1. tetragonal MgIn2Se4 (space group I-4, no. 82): GW (G₀W₀@r²SCAN) calculated widest gap near the Fermi level 2.498 eV, calculated gap between filled and empty levels 2.498 eV
2. tetragonal Fr2TaSCl5 (space group I4mm, no. 107), Br substituting for Cl (site 1 of 2), 1 in every 20 substituted: HSE06 hybrid DFT calculated widest gap near the Fermi level 3.470 eV, calculated gap between filled and empty levels 3.470 eV
3. 4H-SiC (space group P6_3mc, no. 186): B3PW91 calculated widest gap near the Fermi level 3.731 eV, calculated gap between filled and empty levels 3.731 eV; vs experimental value: band gap = 3.26 eV (4H polytype)
4. trigonal Ba3CaFe2O9 (space group P-3m1, no. 164): r²SCAN-L calculated widest gap near the Fermi level 0.809 eV, calculated gap between filled and empty levels 0.809 eV
5. orthorhombic Ga3AlP4 (space group I2_12_12_1, no. 24), In substituting for Al, 1 in every 4 substituted: GGA-PBEsol calculated widest gap near the Fermi level 1.435 eV, calculated gap between filled and empty levels 1.435 eV
6. tetragonal Rb2MnBr4 (space group I4/mmm, no. 139), Cl substituting for Br (next to 1 Mn), 1 in every 16 substituted: HSEsol calculated widest gap near the Fermi level 4.470 eV, calculated gap between filled and empty levels 4.470 eV, net spin moment of the cell 0.000 μB, largest spin moment on one atom 4.508 μB
7. rhombohedral Ni2InTaO6 (space group R3, no. 146), Se substituting for O (site 1 of 2), 1 in every 24 substituted: GGA-PBEsol calculated widest gap near the Fermi level 0.757 eV, calculated gap between filled and empty levels 0.757 eV
8. reidite (ZrSiO4) (space group I41/a), Pt substituting for Zr, 1 in 4: r2SCAN meta-GGA calculated widest gap near the Fermi level 2.159 eV, calculated gap between filled and empty levels 2.159 eV; vs experimental value: undoped ZrSiO4 (body-centred tetragonal, I41/amd): band gap = 6.5 eV (approximate)
9. V2O3F3 (space group P1), Mo substituting for V (site 1 of 4), 1 in 12: HSE06 hybrid DFT (remark: doubtful) calculated widest gap near the Fermi level 2.808 eV
10. orthorhombic CaTiO3 (space group Pnma, no. 62), Y substituting for Ca, 1 in every 8 substituted: MS1 calculated widest gap near the Fermi level 3.128 eV, calculated gap between filled and empty levels 0.000 eV; vs experimental value: undoped CaTiO3 (perovskite, Pnma): band gap = 3.56 eV
11. orthorhombic W6PCl17 (space group Imm2, no. 44), neutral W vacancy (8-fold site), 24 atoms per supercell: HSE06+D3(BJ) calculated widest gap near the Fermi level 0.706 eV, calculated gap between filled and empty levels 0.706 eV, net spin moment of the cell 0.000 μB, largest spin moment on one atom 0.633 μB
12. ScIn4AlN6 (space group P3m1), Sn substituting for In (site 3 of 4), 1 in 16: r2SCAN meta-GGA calculated widest gap near the Fermi level 0.903 eV, calculated gap between filled and empty levels 0.000 eV
13. monoclinic CdSn2ZnO4 (space group Pm, no. 6), N substituting for O (next to 1 Cd and 3 Sn), 1 in every 16 substituted: HSE06+D3(BJ) (remark: doubtful: a missing or small moment may come from starting with too little spin, or none) calculated widest gap near the Fermi level 0.446 eV, calculated gap between filled and empty levels 0.000 eV
14. cubic Mg3ZnO4 (space group P-43m, no. 215), Ga substituting for Zn, 1 in every 4 substituted: revTPSS calculated widest gap near the Fermi level 2.487 eV, calculated gap between filled and empty levels 0.000 eV
15. triclinic PbCd2Te3 (space group P1, no. 1): PBEsol0 calculated widest gap near the Fermi level 2.029 eV, calculated gap between filled and empty levels 2.029 eV
16. orthorhombic HfSn2GeO8 (space group Cmmm, no. 65), neutral Hf on the Sn site, 24 atoms per supercell: AM05 calculated widest gap near the Fermi level 2.190 eV, calculated gap between filled and empty levels 2.190 eV